Simulation summary

When AgNi2AlTe4 (I-42m) is calculated with vdW-DF-cx, the theoretical band gap is 0.00 eV.

When FeTi2Ge2 (iron titanium germanide) (P4/mbm) is calculated with SevenNet-0 (machine-learned potential) (remark: without LO-TO splitting), the highest zone-center phonon is 274 cm-1.

We ran DFT (LDA) on W4S3Se5 (Pm) (+1.6% biaxial strain in the (001) plane, other dimensions held) and found that its theoretical band gap is 0.74 eV.

We ran DFT-PBEsol on Sc2PdSb3 (scandium palladium antimonide) (P-4m2) (+1.5% biaxial strain in the (001) plane) and found that its volume is 22.2 Å³/atom.

We ran optB88-vdW on Hf4CoP (hafnium cobalt phosphide) (P4/mcc) (-1.5% uniaxial strain along [001]) and found that its density of states within about 0.4 eV of the Fermi level is 0.885 states/eV per atom.

When C10H18Br2N4S2Sn (P-1) (-1.2% uniaxial strain along [010]) is calculated with r2SCAN+rVV10 (remark: doubtful: the cell's symmetry or starting geometry may have kept it from a lower structure), the hole mass (harmonic mean over directions) is 3.398 m_e.

We ran BEEF-vdW on Pb4Sn2Te3Se3 (C2/m) and found that its formation energy is -0.44 eV/atom.

When rock salt CsF is calculated with DFT (LDA), the theoretical smallest direct gap is 5.375 eV.

We ran SevenNet-l3i5 (machine-learned potential) on Ti3Ni3Ge2Si (Imm2) and found that its lowest optical phonon at the zone centre (negative if imaginary) is 131.3 cm⁻¹.

When the Ti-Fe compound Ti2Fe (I4/mmm) (+0.5% biaxial strain in the (110) plane) is calculated with WC, the density of states within about 0.2 eV of the Fermi level is 1.233 states/eV per atom and the mean Fermi velocity is 2.369 10⁵ m/s.

We ran SevenNet-l3i5 (machine-learned potential) on BiInF6 (bismuth indium fluoride) (P-3) (remark: doubtful: it relaxed to a cell whose proportions differ from the given one's by over 8%) and found that its formation energy is -2.51 eV/atom.

When Ta5Mo2 (C2/m) is calculated with DFT-PBEsol, the elastic Debye temperature is 296.1 K.

We ran DFT-PBEsol on Ba2ScRuO6 (Fm-3m) (remark: not the ground state) and found that its formation energy is -2.58 eV/atom.

When In4Bi2Se9 (indium bismuth selenide) (P-1) is calculated with DFT (LDA) (remark: doubtful: it includes the strain energy of another functional's geometry), the formation energy is -0.47 eV/atom.

When Zn2Ga3AlO8 (zinc gallium aluminum oxide) (R-3m) is calculated with mBJ, the electron effective mass is 0.36 m_e.

When V2CrS4Se2 (P3m1) (+1.5% biaxial strain in the (0001) plane) is calculated with rev-vdW-DF2, the volume is 18.5 Å³/atom.

We ran LDA+U on Mg3CrO6 (R3) (on the lattice of Mg3MoO6) and found that its theoretical smallest direct gap is 1.024 eV.

We ran DFT-PBEsol on Ag3CuRu2 (Amm2) and found that its density of states within about 0.2 eV of the Fermi level is 1.156 states/eV per atom and its largest spin moment on one atom is 0.000 μB.

When the W-Ni compound WNi7 (Fm-3m) is calculated with DFT-PBEsol, the lattice constant a is 7.059 Å, the density is 11.23 g/cm³ and the mean distance to the nearest neighbour is 2.496 Å.

We ran rev-vdW-DF2 on AsP3 (R3m) (-0.75% biaxial strain in the (0001) plane) (remark: doubtful: it relaxed to a cell whose proportions differ from the given one's by over 8%) and found that its volume is 19.8 Å³/atom.

When GdScP2 (gadolinium scandium phosphide) (R-3m) is calculated with DFT-r2SCAN, the density of states within about 0.2 eV of the Fermi level is 0.091 states/eV per atom, the spin polarisation near the Fermi level is 21.62 % and the largest spin moment on one atom is 6.791 μB.

We ran DFT-r2SCAN on SiSSe (P2) (on the lattice of GeSSe) and found that its theoretical smallest direct gap is 0.983 eV.

We ran DFT-r2SCAN on the Ta-Ir-Co compound TaIr2Co (Amm2) and found that its density of states within about 0.2 eV of the Fermi level is 0.523 states/eV per atom, its shear modulus (Hill average) is 172.5 GPa, its Young's modulus (Hill average) is 439.0 GPa, its Poisson's ratio (Hill average) is 0.272, its longitudinal speed of sound in a polycrystal is 5.445 km/s and its transverse speed of sound in a polycrystal is 3.046 km/s.

When B6NP5 (Pmm2) (+1.5% biaxial strain in the (001) plane) is calculated with DFT (LDA), the theoretical smallest direct gap is 0.780 eV.

We ran PET-OMat-S (machine-learned potential) on CoNiSi2 (cobalt nickel silicide) (P21) (+2.4% biaxial strain in the (010) plane) and found that its energy relative to the unstrained cell is 11.24 meV/atom and its mean in-plane stress, positive in tension is 6.675 GPa.

We ran DFT-r2SCAN on ScMnCl5 (scandium manganese chloride) (C2/c) (spins parallel) and found that its volume is 27.9 Å³/atom.

We ran DFT-PBEsol on Sn2Cd3Se4Te (Imm2) and found that its formation energy is -0.33 eV/atom.

When PbSn2Se2Te (Cmc21) is calculated with DFT-PBEsol, the lattice constant a is 18.34 Å, the lattice constant b is 6.209 Å, the lattice constant c is 6.216 Å, the density is 6.852 g/cm³ and the mean distance to the nearest neighbour is 2.931 Å.

When C40 CrSi2 (P6222) (+1.5% biaxial strain in the (0001) plane) is calculated with DFT-r2SCAN, the volume is 11.9 Å³/atom. Experiment gives unstrained CrSi2 (P6422) a volume of 12.02 Å³/atom (diffraction).

When KLaHf2O6 (potassium lanthanum hafnium oxide) (Fm-3m) is calculated with DFT-PBEsol, the energy relative to the Amm2 structure is 98.00 meV/atom.

We ran MACE-MPA-0 (machine-learned potential) on Ti2SiWC4 (P3m1) and found that its elastic constant C44 is 48.49 GPa, its Poisson's ratio (Hill average) is 0.345, its longitudinal speed of sound in a polycrystal is 6.180 km/s, its transverse speed of sound in a polycrystal is 3.004 km/s and its elastic Debye temperature is 434.8 K.

When Cu2V2Se3S3 (Pm) (+1.5% uniaxial strain along [001]) is calculated with r2SCAN+D3(BJ), the lattice constant a is 6.523 Å, the lattice constant b is 3.276 Å, the lattice constant c is 9.011 Å, the density is 5.231 g/cm³, the mean distance to the nearest neighbour is 2.360 Å and the longest distance from S to its first shell of neighbours is 2.411 Å.